Simulation summary

ThCr2Si2 (I4/mmm, #139), +3% isotropic strain within the (001) plane / PET-OMat-S (machine-learned potential) / volume: 17.7 A^3/atom
MoSSe (P-6m2, #187) / PBE+D3(BJ) / volume: 18.5 A^3/atom
AgIn2 (I4/mmm) / AM05 / volume: 21.8 A^3/atom; vs expt.: AgIn2 (I4/mcm): volume = 22.17 Å³/atom (diffraction)
CsCl-type IrAl, at p = 6 GPa / revTPSS / volume: 13.1 A^3/atom
4H-SiC, at p = 10 GPa / MACE-MPA-0 (machine-learned potential) / volume: 10.1 A^3/atom; vs expt.: SiC (27-layer polytype, R3m) at ambient pressure: volume = 10.34 Å³/atom (diffraction)
ordered GaP0.5As0.5 (Cm, #8) / CHGNet 0.3.0+D3(BJ) (machine-learned potential) / volume: 21.3 A^3/atom
tetragonal FeTe (P4/nmm) / LDA (remark: doubtful) / volume: 20.0 A^3/atom; vs expt.: FeTe (P63/mmc): volume = 17.67 Å³/atom (diffraction)
CoNiAl (P3m1, #156), -2.25% isotropic strain within the (10-10) plane / EAM (force field) / volume: 11.4 A^3/atom
hexagonal Co2Ge (P63/mmc, #194) / PET-OMat-S (machine-learned potential) / volume: 11.6 A^3/atom
FeCoNi2 (Cm, #8) / MACE-MPA-0 (machine-learned potential) / volume: 11.2 A^3/atom
ordered Mg0.4Zn0.6O (Imm2, #44), -1% isotropic strain within the (001) plane / MACE-MPA-0 (machine-learned potential) / volume: 12.2 A^3/atom
ZnBiF6 (R-3, #148), +1.2% uniaxial deformation along [0001] / PET-MAD-S 1.6 (machine-learned potential) (remark: doubtful: it relaxed to a cell whose proportions differ from the given one's by over 8%) / volume: 14.5 A^3/atom
Hf5CuSn3 (P63/mcm) / PBE / volume: 20.9 A^3/atom
GaB2As3 (P3m1, #156) / MACE-MPA-0 (machine-learned potential) / volume: 16.6 A^3/atom
PbGe (P3m1) / PBE / volume: 28.5 A^3/atom
AlB3N2P2 (P3m1), -2.4% biaxial strain in the (0001) plane / r2SCAN+D3(BJ) / volume: 10.3 A^3/atom
Ni2GaAs (Pmn21, #31), +1% uniaxial deformation along [010] / PET-OMAD-S (machine-learned potential) / volume: 13.2 A^3/atom
L12 Ni3Mn (Pm-3m, #221) / LDA / volume: 10.3 A^3/atom; vs expt.: volume = 11.60 Å³/atom (diffraction)
ordered CdS0.5Se0.5 (P3m1, #156), ordered, space group P3m1, 17% unlike pairs / Stillinger-Weber (force field) / volume: 26.2 A^3/atom
WMoC (Pnc2, #30), +1% uniaxial deformation along [100] / PBEsol / volume: 12.3 A^3/atom
WCu (P4/mmm, #123), -1% isotropic strain within the (001) plane / PBE / volume: 13.9 A^3/atom
γ-Si3N4 (Fd-3m) / PBE / volume: 8.4 A^3/atom; vs expt.: Si3N4 (P63/m): volume = 10.40 Å³/atom (295 K, diffraction)
ScPb2NbO6 (Amm2, #38), -4.5% isotropic strain within the (100) plane / PBE / volume: 13.6 A^3/atom
Cu3In2AlO6 (C2/m, #12) / PET-MAD-S 1.6 (machine-learned potential) / volume: 12.3 A^3/atom